Computed values

With vdW-DF-cx, we obtain for PtPr (Pnma) a V/N of 23.9 A^3/atom.
With RPBE, we obtain for EuLiPSe₄ (Ama2) (remark: it relaxed far from the starting structure) a V/N of 31.3 A^3/atom.
In the lab, GaFeCo2 (Fm-3m) shows a volume of 11.80 Å³/atom (diffraction). With vdW-DF2, we obtain for L21 GaFeCo₂ a V/N of 12.6 A^3/atom.
Experiment gives Si2ON2 (Cmc21) a volume of 11.76 Å³/atom (diffraction). With r2SCAN+D3, we obtain for Si2ON2 (Cmc21) a V/N of 11.7 A^3/atom.